CsRbTlInTe2 (Pm)
functional: HSE06
effective mass of electrons: 0.47 m_e

B2NP (No. 26)
functional: PBEsol
speed of sound (longitudinal, polycrystalline): 12.77 km s⁻¹
polycrystalline transverse sound velocity: 8.225 km s⁻¹
elastic Debye temperature θD: 1313 K

CuZr2Hf (No. 123), +0.8% (001) biaxial strain
functional: r2SCAN
remark: without LO-TO splitting
highest-frequency Γ mode without LO–TO splitting: 175 cm⁻¹

Ag3Na3Sb2 (No. 166), +2% uniaxial strain parallel to [0001]
functional: PBEsol
cell volume per atom: 25.3 Å³ per atom

Al2B4N3P3 (C222), +1.5% uniaxial strain along [100]
functional: PET-OMat-S (machine-learned potential)
strain-induced change in total energy: 2.252 meV/atom
uniaxial stress σ (positive in tension): 4.694 GPa

NiIr2Ta (No. 123)
functional: PET-OMat-S (machine-learned potential)
Hill-averaged shear modulus GH: 143.3 GPa
Young's modulus E in the Hill approximation: 364.9 GPa
elastic stiffness constant C11: 407.0 GPa
elastic stiffness constant C12: 186.9 GPa
elastic stiffness constant C13: 205.2 GPa
elastic stiffness constant C33: 407.3 GPa

Ge4Si3C (No. 6)
functional: r2SCAN
mean nearest-neighbour distance of Si: 2.147 Å

ZnCaSi2N4 (No. 82)
functional: RPA@r²SCAN
E_f: -1.05 eV atom⁻¹

PdV (No. 129)
functional: r²SCAN+rVV10
density of electronic states g(E) within roughly 0.4 eV on either side of the Fermi level: 0.939 states/eV per atom

ordered GaTe0.75Se0.25 (No. 156)
functional: HSE06+D3
lowest q = 0 optical phonon frequency ν_opt (minus sign if imaginary): 16.53 cm⁻¹

full-Heusler SnRu2Mn
functional: HISS
remark: not the ground state
density of electronic states g(E) within roughly 0.2 eV on either side of the Fermi level: 0.700 states/eV per atom
spin polarisation of the electronic states near the Fermi level: 68.90 %
maximum local spin moment: 4.240 μ_B
experiment: ordered moment = 3.4 μB (for Mn, 15 K, neutron powder diffraction)

Ag2K2SeTe (No. 187)
functional: AM05
calculated band gap Eg: 0.00 eV

LuCaS2 (No. 194)
functional: r2SCAN
cell volume per atom: 21.1 Å³ per atom

Ca6Se3S2 (No. 12)
functional: MACE-MPA-0 (machine-learned potential)
E_f: -1.83 eV atom⁻¹

InAl3Ba2Se4Te4 (No. 6)
functional: PBEsol
directional harmonic mean hole mass ⟨1/mh*⟩⁻¹: 0.658 m_e
Hill-averaged shear modulus GH: 13.33 GPa
Young's modulus E in the Hill approximation: 34.03 GPa
highest Γ-point phonon frequency of the simulation cell: 382.2 cm⁻¹
formation energy referenced to the Cccm phases of BaAl2Se2Te2 and BaIn2Se2Te2: 4.593 meV/atom
Poisson's ratio (Hill): 0.276

AgPd3Hf2 (No. 99), +0.5% uniaxial strain parallel to [001]
functional: r2SCAN
lowest q = 0 optical phonon frequency ν_opt (minus sign if imaginary): 77.02 cm⁻¹

Sn2CaSe3 (No. 164)
functional: PBEsol
effective mass of electrons: 0.15 m_e

Mg2Zn2S3Te (Amm2)
functional: AM05
calculated band gap Eg: 1.07 eV

ordered MgS0.2Se0.8 (No. 139)
functional: r2SCAN
E_f: -1.50 eV atom⁻¹

AlAgSe2O8 (No. 12)
functional: HSE06
remark: doubtful
directional harmonic mean hole mass ⟨1/mh*⟩⁻¹: 4.829 m_e

ordered Mg0.25Cd0.75Te (No. 156), +2% uniaxial strain parallel to [1-100]
functional: MACE-MPA-0 (machine-learned potential)
lowest q = 0 optical phonon frequency ν_opt (minus sign if imaginary): 23.61 cm⁻¹

LuCsO2 (No. 194), with the lattice vectors of RbLuO2
functional: PBEsol0
calculated smallest direct gap: 5.148 eV

ordered Ge0.25Si0.75 (No. 63), -0.75% (001) biaxial strain
functional: GW (G₀W₀@HSE06)
calculated smallest direct gap: 1.196 eV

In7NAs6 (No. 160)
functional: PET-OMat-S (machine-learned potential)
lowest q = 0 optical phonon frequency ν_opt (minus sign if imaginary): 24.51 cm⁻¹